NbRh2Al3 (110) surface in P4/mmm, #123, d_slab = 10.4 Å by HSEsol+SOC (remark: doubtful: it includes the strain energy of another functional's geometry) => surface energy σ 2.2 J/m2
Pt3TeSe5 in R3, #146, two-dimensional (2D) nanosheet, 2L by mBEEF (remark: doubtful) => ionisation energy 5.5 eV
AlSiCN (11-20) surface in P3m1, #156, d_slab = 6.2 Å by WC => electron affinity χ 3.1 eV
Zr4N4At3I in Fmm2 by rev-vdW-DF2 => average volume per atom 25 Å³/atom
Al7As2Sb5 in R3m, #160, Pb substitutional on Al (Pb_Al) (site 3 of 7), 1 in every 21 substituted by DFT (PBEsol) (remark: doubtful: it relaxed to a cell whose proportions differ from the given one's by over 8%) => M_tot per cell 0.333 μ_B, maximum local spin moment 0.042 μ_B
LiMgN in F-43m, neutral Li vacancy, 48-atom cell, from the pure elements by HSE06 hybrid DFT (remark: doubtful: it includes the strain energy of another functional's geometry) => defect formation enthalpy ΔH_f 2.7 eV
BaScCuSe3 in P21/m, (010) surface, 6.0 Å film by HSEsol => electron affinity χ 3.2 eV
Sc3InN2 in P63/mmc, P substituting for N, 6.25% P by DFT (PBEsol) => electronic DOS in a window of about ±0.4 eV centered on the Fermi energy 0.348 states/eV per atom
Li2OsCl6 in R-3, #148 by TM => calculated E_g 0.0 eV
Ni6AuAg3In2 in P3m1, #156, neutral vacant Ag site (Va_Ag) (site 2 of 3), periodic cell with 36 atoms by DFT (PBEsol) => electronic DOS in a window of about ±0.4 eV centered on the Fermi energy 1.139 states/eV per atom
In3GaP4 in I212121, #24, neutral vacant In site (Va_In) (site 2 of 3), periodic cell with 32 atoms by HSE06 hybrid DFT => calculated largest energy gap near the Fermi level 1.280 eV, calculated HOMO-LUMO gap 0.000 eV [measured: In0.75Ga0.25P (P63mc): band gap = 1.6 eV (nanostructure, 10 K, photoluminescence assigned to band-to-band emission)]
Hf3Pd3BiSb2 in P-62m, #189 by N12 (remark: doubtful: the cell and its end members may not have kept one structure) => mixing enthalpy with respect to P-62m HfPdSb and P-62m HfPdBi -13.31 meV atom⁻¹
Cu2CdSnSSe3 in Cm, #8 by HSE06 hybrid DFT (remark: doubtful) => calculated largest energy gap near the Fermi level 0.819 eV
PtPd8 (001) surface in I4/mmm, #139, d_slab = 7.8 Å by DFT (PBEsol) => work function φ 5.3 eV
MgGeAs2 in I-42d, Si substituting for Ge, 1 in 8 by r2SCAN meta-GGA => lattice parameter a 5.955 Å, lattice constant c 11.04 Å, mean distance between the dopant and its 4 nearest neighbours 2.364 Å, atomic volume change ΔΩ/Ω_0 -0.660 %
Nb4B2SnGe in P-6m2, #187, neutral vacant Ge site (Va_Ge), 32-atom cell, μ_i = μ_i(pure element) by MACE-MPA-0 (machine-learned potential) => defect formation enthalpy ΔH_f 2.5 eV
Nb3Ir in Pm-3n, #223 by TM => electronic DOS in a window of about ±0.4 eV centered on the Fermi energy 0.752 states/eV per atom
Tl3NbS4 in I-43m, Hg substituting for Tl, 8.33% Hg by r2SCAN meta-GGA => calculated largest energy gap near the Fermi level 1.375 eV, calculated HOMO-LUMO gap 0.329 eV [measured: undoped Tl3NbS4 (I-43m): optical gap = 2.5 eV (optical transmittance edge)]
Ge3Bi2Te6 in Cm, #8, I substitutional on Te (I_Te) (site 4 of 6), 1 in every 18 substituted by r2SCAN+rVV10 => lattice parameter a 7.293 Å, cell length b 4.213 Å, lattice constant c 22.06 Å, mean distance between the dopant and its 6 nearest neighbours 3.413 Å, atomic volume change ΔΩ/Ω_0 0.342 %
Cu3AgIn4Te8 in R3m, #160 by HSE06 hybrid DFT => calculated E_g 0.0 eV
Zr3Zn4In2 (010) surface in C2/m, #12, d_slab = 8.8 Å by SG4 (remark: doubtful: it includes the strain energy of another functional's geometry) => surface energy σ 1.6 J/m2
Ta4Nb11MoAs2P14 in Imm2, #44 by HSE06 hybrid DFT => calculated HOMO-LUMO gap 0.000 eV
Mn2Al5Ga in Pnnm, #58 by r2SCAN meta-GGA (remark: doubtful: it includes the strain energy of another functional's geometry) => mixing enthalpy with respect to P42/mnm MnGa3 and P42/mnm MnAl3 -9.616 meV atom⁻¹
BaMg2O3 in Immm, #71 by HISS => calculated minimum direct band gap 5.771 eV